Within r²SCAN, VTiSiC3 (P3m1) (at 6 gigapascals) is found to have a lowest optical phonon at the zone centre (negative if imaginary) of 102.3 cm⁻¹.
TaMn4Pt (F-43m) was studied in r²SCAN, where its volume equals 12.4 Å³/atom.
B2 PdIn was studied in MACE-MPA-0 (machine-learned potential) (remark: without LO-TO splitting), where its highest zone-center phonon frequency equals 131 cm-1.
Mg3Y3PtSi2 (P-62m) was studied in r²SCAN, where its resistivity from phonons at 300 K (in the basal plane) equals 80.34 μΩ cm, its resistivity from phonons at 300 K (along c) equals 24.21 μΩ cm, its electron-phonon coupling constant λ equals 0.223 and its electrons' mean free path at 300 K equals 8.864 nm.
Within rev-vdW-DF2, SiCl4 (tetrachlorosilane) (C2/c) (at 3 gigapascals) is found to have a lowest optical phonon at the zone centre (negative if imaginary) of 68.18 cm⁻¹.
Ru2NiAl3 (P-3m1) (at 2.5 GPa) was studied in HSE, where its theoretical band gap equals 0.00 eV.
RhSn2 (Fm-3m) (ε_biax = -2% in the (001) plane) was studied in rev-vdW-DF2 (remark: without LO-TO splitting), where its highest zone-center phonon frequency equals 151 cm-1.
Within GGA-PBEsol, CsRbZn2Sb2 (P-3m1) is found to have a hole mass (harmonic mean over directions) of 0.080 m_e, a shear modulus (Hill average) of 18.44 GPa, a Young's modulus (Hill average) of 45.16 GPa, an elastic constant C11 of 75.78 GPa and an elastic constant C12 of 23.92 GPa.
AgTlGeF6 (P312) (-4.5% biaxial strain parallel to (0001), zero out-of-plane strain) was studied in GGA-PBEsol (remark: doubtful: two programs disagree under PBEsol), where its energy relative to the unstrained cell equals 24.05 meV/atom.
CsAlS2 (C2/c) was studied in GGA-PBEsol, where its volume equals 30.0 Å³/atom.
When unstrained PbTiO3 (P4mm) is measured, the volume is 12.62 Å³/atom (298 K, diffraction). tetragonal lead titanium oxide (P4mm) (ε_biax = +3% in the (110) plane) was studied in LDA, where its volume equals 12.6 Å³/atom.
Within LDA+SOC, ZnAs2 (zinc diarsenide) (P-3m1) is found to have a density of states within about 0.2 eV of the Fermi level of 0.353 states/eV per atom and a mean Fermi velocity of 9.005 10⁵ m/s.
MgCdSeS (Pmm2) (-0.75% biaxial strain in the (001) plane) was studied in PET-OMAD-S (machine-learned potential), where its volume equals 19.9 Å³/atom.
Within GGA-PBEsol, CdGaSn2 (P4/mmm) is found to have a lowest optical phonon at the zone centre (negative if imaginary) of 37.16 cm⁻¹.
Within MACE-MPA-0 (machine-learned potential), KGaSiS4 (I-4) is found to have a lowest optical phonon at the zone centre (negative if imaginary) of 73.59 cm⁻¹.
Co3CuAl2 (P4mm) (ε_biax = -3% in the (001) plane) was studied in PBEsol+SOC, where its theoretical band gap equals 0.00 eV.
WTiAl10 (P312) was studied in WC, where its density of states within about 0.4 eV of the Fermi level equals 0.511 states/eV per atom.
Within HISS, CuIn3Sb2Te2 (P-4m2) (ε = -3% along [100], all other strain components zero) is found to have a theoretical band gap of 0.90 eV.
Experiment gives H2 (solid, P63/mmc) at ambient pressure an optical gap of 11.1 eV (solid hydrogen, absorption edge, approximate). Within HSE06+D3, H (hydrogen) (P63/mmc) (at 1 gigapascals) (remark: doubtful: two programs disagree under rVV10) is found to have a theoretical smallest direct gap of 9.588 eV.
Within PBE0, Pb3SnSTe3 (R3m) (remark: doubtful: this method may have relaxed the cell to another structure than the given one) is found to have a theoretical band gap of 1.34 eV.
Within GGA-PBEsol, Ba2HfZrO6 (P4/mmm) (-2.4% biaxial strain parallel to (001), zero out-of-plane strain) is found to have an energy relative to the unstrained cell of 24.30 meV/atom and a mean in-plane stress, positive in tension of -11.63 GPa.
Within GGA-PBEsol, AgIn3As2S2 (P-4m2) is found to have a shear modulus (Hill average) of 19.96 GPa, a Young's modulus (Hill average) of 53.79 GPa, an elastic constant C11 of 96.01 GPa, an elastic constant C12 of 34.01 GPa, an elastic constant C13 of 49.51 GPa and an elastic constant C33 of 71.68 GPa.
Within LDA, NaRuF6 (P312) (remark: doubtful) is found to have a hole mass (harmonic mean over directions) of 5.738 m_e.
Experimentally, W (Im-3m) has a volume of 15.85 Å³/atom (diffraction). W (wolfram) (P6/mmm) was studied in r²SCAN+rVV10, where its volume equals 16.2 Å³/atom.